Task: estimate the GW (G0W0 from PBEsol) result for t-zirconia.
Answer: calculated E_g (direct) 5.787 eV
In the lab, ZrO2 (tetragonal, P42/nmc) shows a smallest direct gap of 5.87 eV (film, nanostructure, 5 nm layers in Al2O3 nanolaminate, Al2O3 absorption subtracted, optical transmission and reflection).

Task: estimate the PBEsol result for trigonal In2Al4N5P in P3m1, no. 156 (ε_biax = -0.5% in the (0001) plane).
Answer: (0001) out-of-plane strain 0.335 %

Q: What does PBEsol give for anatase (titanium dioxide)?
A: The volume is 11.4 Å3/atom.
Measurements on it find a volume of 11.36 Å³/atom (diffraction).

Q: What does Stillinger-Weber (force field) give for CdHgSSe in P3m1 (+1% biaxial strain in the (0001) plane)?
A: The strain energy per atom is 1.786 meV atom⁻¹ and the mean in-plane stress σ_∥ (positive = tensile) is 1.069 GPa.

Q: What does SevenNet-0 (machine-learned potential) give for tetragonal CoCuAl2 in P4/mmm, no. 123 ([100] axis strained by +1.5%, remaining dimensions unchanged)?
A: The strain energy per atom is 1.438 meV atom⁻¹ and the uniaxial normal stress (compression negative) is 2.370 GPa.

Task: estimate the HSE06@PBE result for monoclinic tin sesquioxide in P2_1/c, no. 14 (in the unit cell of Pb2O3).
Answer: calculated E_g (direct) 2.244 eV

Q: What does PBE give for rhombohedral ordered Ge1.5Si1.5N4 in R-3m, no. 166 (ε_biax = +0.5% in the (0001) plane)?
A: The average electron effective mass is 0.33 m_0.

Task: estimate the PBE result for orthorhombic scandium tantalate in Cmmm, no. 65 (biaxially strained by -3.6% in the (001) plane, cell otherwise fixed).
Answer: strain energy per atom 45.35 meV atom⁻¹ and mean in-plane stress σ_∥ (positive = tensile) -17.53 GPa

Task: estimate the PET-MAD-S 1.6+D3(BJ) (machine-learned potential) result for monoclinic AsAl2BN4 in Cm, no. 8.
Answer: volume 9.4 Å3/atom

Q: What does PBE give for Ti5C2N3 in I4/mmm (-0.5% biaxial strain in the (110) plane)?
A: The volume is 9.7 Å3/atom.

Task: estimate the r2SCAN result for orthorhombic ordered W0.5Mo0.5 in Ama2, no. 40 (biaxially strained by +1.6% in the (010) plane, cell otherwise fixed).
Answer: mean density of states in a window of roughly ±0.2 eV centred on E_F 0.372 states/eV per atom, strain energy per atom 16.07 meV atom⁻¹ and mean in-plane stress σ_∥ (positive = tensile) 9.924 GPa

Task: estimate the PBEsol result for La2AuZn in P4/mmm.
Answer: mean density of states in a window of roughly ±0.2 eV centred on E_F 0.911 states/eV per atom and mean Fermi speed 3.504 10⁵ m/s

Q: What does PBE give for tetragonal Mg7V in I4/mmm, no. 139 (biaxially strained by +2.4% in the (110) plane, cell otherwise fixed)?
A: The mean nearest-neighbour (NN) spacing is 3.147 angstrom, the shortest Mg–X distance (X in the first shell) is 3.147 angstrom and the longest Mg–X distance (X = first-shell neighbor) is 3.185 angstrom.

Q: What does SevenNet-l3i5 (machine-learned potential) give for rhombohedral ScY2AlO6 in R3, no. 146?
A: The bulk modulus B_0 is 161 GPa.

Task: estimate the HSE06 result for a free-standing 2D crystal of lanthanum chloride.
Answer: electron affinity χ 2.56 eV

Task: estimate the LDA result for Cs2NaAlF6 in Fm-3m (on the lattice of Cs2NaFeF6).
Answer: mean nearest-neighbour (NN) spacing 2.124 angstrom and ⟨d⟩ from the Al site to its 6 NNs 1.830 angstrom

Task: estimate the PBEsol result for hexagonal Hf5CuSn3 in P6_3/mcm, no. 193 (-1.2% strain applied along the [0001] axis).
Answer: avg. transverse strain ε_T 0.242 %

Task: estimate the SevenNet-0 (machine-learned potential) result for hexagonal WO3 in P6/mmm (at 20 GPa).
Answer: volume 14.2 Å3/atom
As measured, WO3 (P6/mmm) at ambient pressure has a volume of 14.99 Å³/atom (diffraction).

Q: What does LDA give for monoclinic Cu7AuIn4 in P2/m, no. 10?
A: The mean density of states in a window of roughly ±0.4 eV centred on E_F is 0.238 states/eV per atom.

Task: estimate the PBE result for tetragonal Hf3VCN3 in I4mm, no. 107 (remark: doubtful).
Answer: volume 11.4 Å3/atom

Task: estimate the r2SCAN result for Sc5AlN6 in C2/m (+0.75% uniaxial strain along [100]).
Answer: a 16.41 angstrom, unit-cell edge length b 3.137 angstrom, lattice constant c 5.447 angstrom, density ρ 4.218 g/cm³, mean nearest-neighbour (NN) spacing 2.195 angstrom and shortest Sc–X distance (X in the first shell) 2.208 angstrom

Q: What does PET-MAD-S 1.6 (machine-learned potential) give for tetragonal ordered GaP0.5As0.5 in P-4m2, no. 115?
A: The volume is 21.5 Å3/atom.

Q: What does PBEsol give for tetragonal ordered Cd1.5Zn0.5SnO3 in P4mm, no. 99?
A: The mean density of states in a window of roughly ±0.4 eV centred on E_F is 0.089 states/eV per atom.

Q: What does SevenNet-l3i5 (machine-learned potential) give for Ti5NiGe3Si3 in Imm2 (remark: doubtful: it relaxed to a cell whose proportions differ from the given one's by over 8%)?
A: The E_f is -0.48 eV/atom.

Task: estimate the r2SCAN result for monoclinic ordered Ga0.125Al0.875P in Pm, no. 6 (-2% strain applied along the [010] axis).
Answer: volume 20.3 Å3/atom

Task: estimate the PBEsol result for LiAgF2 in I-42d.
Answer: density ρ 5.105 g/cm³, mean nearest-neighbour (NN) spacing 1.975 angstrom, a 5.328 angstrom, lattice constant c 7.004 angstrom and shortest Ag–X distance (X any atom) 2.349 angstrom

Task: estimate the LDA result for tetragonal GdRu2Pb2 in I4/mmm, no. 139.
Answer: magnetization M 1.39 μ_B/atom

Task: estimate the r2SCAN result for orthorhombic TiNbN2 in Pmm2, no. 25.
Answer: E_f -1.47 eV/atom

Task: estimate the PBE result for rhombohedral PbSnSb2 in R3m, no. 160.
Answer: mean density of states in a window of roughly ±0.2 eV centred on E_F 0.588 states/eV per atom and mean Fermi speed 8.440 10⁵ m/s

Task: estimate the PBEsol result for Cd2HgSeTe2 in P3m1 (+0.75% biaxial strain in the (0001) plane).
Answer: calculated electronic band gap 0.00 eV

Q: What does PBE+D3(BJ) give for AlAsS2Se2 in P-4 (-1% uniaxial strain along [110])?
A: The strain energy per atom is 0.068 meV atom⁻¹ and the uniaxial normal stress (compression negative) is -0.083 GPa.

Q: What does PBEsol give for Cs6ZnSnS6 in Cm (+1.2% biaxial strain in the (100) plane) (remark: doubtful)?
A: The hole effective mass m_h* harmonically averaged over directions is 6.668 m_0.